| crystal | space group | system | method | remark | theoretical band gap [eV] | lab value |
|---|---|---|---|---|---|---|
| orthorhombic Mo2PtAg | Pmm2 | - | GGA-PBEsol | - | 0.00 | - |
| orthorhombic AsNbO4 | Cmmm | - | r²SCAN | - | 0.52 | - |
| WSe2 | - | 2D slab, uniaxial strain of +1.5% in the sheet plane, transverse to the shortest primitive vector | r²SCAN | - | 0.00 | - |
| Ca2H2ClBr | P4mm | -3% biaxial strain in the (001) plane, other dimensions held | GW (G₀W₀@PBE) | - | 6.08 | - |
| In2S3 | R-3m | +2% uniaxial strain along [1-100], other dimensions held | HSE06@PBE | - | 1.19 | unstrained In2S3 (I41/amd): band gap = 2.12 eV (powder, optical characterisation) |
| rhombohedral MgHgSnGeO6 | R3 | - | LDA | - | 1.17 | - |
| rhombohedral NaInSe2 | R-3m | under uniaxial strain of -1.2% in the [1-100] direction | LDA | - | 0.83 | - |
| trigonal WSnSe4 | P3m1 | - | LDA | - | 0.00 | - |
| monoclinic SnGeS2 | Cm | ε_biax = +1.5% in the (001) plane, all other strains zero | r2SCAN0 | doubtful: the gap is so narrow that the bands may be crossed or inverted | 0.12 | - |
| rock salt TlI | - | - | HSE06@PBE | - | 2.74 | TlI (Cmcm): band gap = 2.8 eV |
| t-HfO2 | - | under uniaxial strain of +2% in the [001] direction | PBE0@PBE | - | 7.21 | HfO2 (phase not stated): band gap = 6.0 eV (gate dielectric) |
| orthorhombic SrHgPI | Pmm2 | - | PW91 | - | 1.13 | - |
| monoclinic MnPt2CoB2 | Cm | - | LDA | - | 0.00 | - |
| AlGaAs2 | Cm | - | r2SCAN0 | - | 2.58 | - |
| trigonal V2C | P-3m1 | - | LAK | - | 0.00 | VC0.5 (alloy, orthorhombic, Pbcn): band gap = 0 eV (a metal, no gap) |
| trigonal Ga3AlAs4 | P3m1 | under uniaxial strain of +3.6% in the [0001] direction | GW (G₀W₀@PBE) | - | 1.10 | Ga0.75Al0.25As (alloy, F-43m): band gap = 1.81 eV (film, 300 K, direct, reflectivity) |